1. Ba$_3$CaRu$_2$O$_9$ (No. 164): r2SCAN meta-GGA volume per atom 14.0 Å3/atom [experiment: Ba3CaRu2O9 (P63/mmc): volume = 14.60 Å³/atom (diffraction)]
2. Ca$_6$ThTe$_8$ (No. 225): r²SCAN+rVV10 shifted to the HSE06 gap refractive index n (λ → ∞) 2.51, optical permittivity ε$_{opt}$ 6.30, n(589 nm) 2.77, threshold energy for direct absorption of 1 per micrometer 2.59 eV, computed absorption onset relative to the band gap 0.47 eV, threshold energy for direct absorption of 10 per micrometer 2.97 eV
3. Mg$_3$AgAu (No. 12): r2SCAN meta-GGA interband part of Im ε(ω) at a photon energy of 0.5 eV 102, interband part of Im ε(ω) at a photon energy of 0.75 eV 41, interband part of Im ε(ω) at a photon energy of 1 eV 28, interband part of Im ε(ω) at a photon energy of 1.25 eV 24, interband part of Im ε(ω) at a photon energy of 1.5 eV 26, interband part of Im ε(ω) at a photon energy of 2 eV 15
4. Ca$_2$PdGa$_6$ (No. 164): r2SCAN meta-GGA density of electronic states at ε$_F$ 0.40 per eV per atom
5. RbReCl4 (Cmcm): r²SCAN+rVV10 closest Re–Cl contact distance 2.31 Å, closest Rb–Cl contact distance 3.20 Å
6. KZnIn$_6$ (No. 123): r2SCAN meta-GGA interband part of Im ε(ω) at a photon energy of 3 eV 13, interband part of Im ε(ω) at a photon energy of 5 eV 2.6
7. RbNi(SeO4)2 (R-3): r²SCAN+U effective mass of electrons 7.00 m₀
8. YCr$_2$O$_6$ (No. 162): r²SCAN+U volume per atom 11.3 Å3/atom